1. Dy-Pd-Ga compound Dy2PdGa3 (space group Cm, no. 8): r²SCAN modulus of rigidity 50 GPa, Young's modulus E 127 GPa
2. In3Te2Se2 (space group C2/m, no. 12): r²SCAN+rVV10, from the optical spectrum plasma frequency ω_p of the free electrons 3.47 eV
3. ordered MgSe0.75S0.25 (space group R3m, no. 160): HSE total magnetic moment per atom 0.0 Bohr magnetons per atom
4. ordered CdTe0.5S0.5 (space group P3m1, no. 156): r²SCAN+rVV10 lattice thermal conductivity along the a axis at 300 K from the Boltzmann transport equation with r2SCAN 4.05 W m⁻¹ K⁻¹, lattice thermal conductivity along the b axis at 300 K (BTE, r2SCAN) 4.05 W m⁻¹ K⁻¹, κ_L along c at 300 K (r2SCAN-BTE) 3.06 W m⁻¹ K⁻¹, phonon mean free path at which the normalized cumulative κ_L reaches 0.5 (BTE with r2SCAN, T = 300 K) 60.7 nm, average lattice thermal conductivity κ_L at 300 K without isotope scattering (Boltzmann transport equation, r2SCAN) 3.77 W m⁻¹ K⁻¹, four-phonon contribution to the total scattering rate of heat-carrying phonons at 300 K (BTE, r2SCAN) 33.9 %
5. yttrium copper tin selenide Y3CuSnSe7 (space group P63, no. 173): AMSET without the carriers' screening of phonons (r²SCAN's bands fitted to HSE06's, with spin-orbit coupling) ratio of POP to total scattering rate for electrons in the pristine crystal at T = 900 K 87 %, AMSET peak σS² along the most favourable axis divided by σS² along the least favourable axis at equal n-type doping and 900 K 11.2, AMSET power factor at 900 K and optimal electron doping along the most favourable axis 16.3 μW/(cm K²), σ (AMSET, n_e = 10¹⁹ cm⁻³, T = 900 K) 10 S/cm, μ_n from AMSET at 900 K and 10¹⁹ electrons/cm³ 6 cm²/Vs
6. La3FeO6 (space group Cmc21), temperature: 300, mass of: La, mass: 32.0: Boltzmann equation in r²SCAN+U, with La's mass set to 32 (remark: without scattering by spins) b-axis κ_L at 300 K (r2SCAN+U, phonon BTE, one element's mass altered) 3.26 W m⁻¹ K⁻¹, κ_L along c at 300 K (r2SCAN+U BTE, modified mass for one element) 4.60 W m⁻¹ K⁻¹
7. ordered Mg0.5Cd0.5Br2 (space group R-3m, no. 166): r²SCAN+rVV10 electron density-of-states effective mass 0.37 m₀, m*_DOS,h 6.78 m₀, closest approach in energy of the next band to the lowest conduction band in the vicinity of the CBM 1.55 eV, electron effective mass in the lightest direction 0.33 m₀, m*_e along the heaviest axis 0.49 m₀, abs(E_c↑ − E_c↓) 0.00 eV
8. CuC2S2O6F6 (space group P-1, no. 2): r²SCAN+U+rVV10 total magnetic moment per atom 0.0 Bohr magnetons per atom
9. CuPt-ordered GaAlAs2 (space group R3m), gap: HSE06, wavelength: 193, thickness: 500: r²SCAN theoretical E_P at the smallest direct gap 12.07 eV
10. Np-Ni-Ru compound NpNiRu (space group Imma, no. 74): r²SCAN volume 16 Å³ per atom
11. kesterite-type Cu2MgSnSe4: r²SCANh theoretical bandgap energy 0.9 eV
12. BaBAsO5 (space group P3121, no. 152): HSE total magnetic moment per atom 0.0 Bohr magnetons per atom
13. Hf2ReZn (space group Fm-3m): Ziman's formula (on r²SCAN's electron-phonon coupling, with PBEsol's spin-orbit correction) r2SCAN phonon-limited temperature coefficient of resistivity α at 300 K with any correction for spin-orbit coupling 0.355 % per K
14. LaPtBr (space group P213): r²SCAN total magnetic moment per atom 0.0 Bohr magnetons per atom
15. K3VO4 (space group I-42m): DD-r²SCANH theoretical bandgap energy 7.4 eV
16. Pt-Al compound Pt2Al3 (space group P-3m1, no. 164): r²SCAN total magnetic moment per atom 0.0 Bohr magnetons per atom
17. yttrium silver sulfide YAgS2 (space group R3m, no. 160): HSE06+D3 theoretical minimum direct band gap 3.42 eV, calculated density 4.77 g/cc, energy above the convex hull of competing phases 58 meV per atom
18. CuVO(SeO3)2 (space group P21/c): r²SCAN+U volume 14 Å³ per atom; vs observed: volume = 13.36 Å³/atom (diffraction)
19. Sr-In-Bi compound SrInBi (space group Pnma, no. 62): r²SCAN volume 35 Å³ per atom
20. K-Pd-Pb compound KPd2Pb (space group Pmmn, no. 59): r²SCAN enthalpy of formation -0.3 eV/atom
21. K5AuI4 (space group I4/mmm): r²SCAN's bands fitted to HSE06's (with spin-orbit coupling) band-gap energy of the bands employed, from HSE06 with spin-orbit coupling (SOC) 3.47 eV
22. yttrium aluminum telluride Y5AlTe4 (space group I4/m, no. 87): r²SCAN modulus of rigidity 35 GPa, Young's modulus E 87 GPa
23. cubic Ca2Si: r²SCAN enthalpy of formation -0.5 eV/atom; vs observed: Ca2Si (Pnma): formation enthalpy = -168 kJ/mol (powder, 298 K, Knudsen effusion mass spectrometry and microbalance)
24. holmium rhodium germanide HoRh2Ge2 (space group I4/mmm, no. 139): linear response in r²SCAN r2SCAN electron-phonon coupling strength 0.42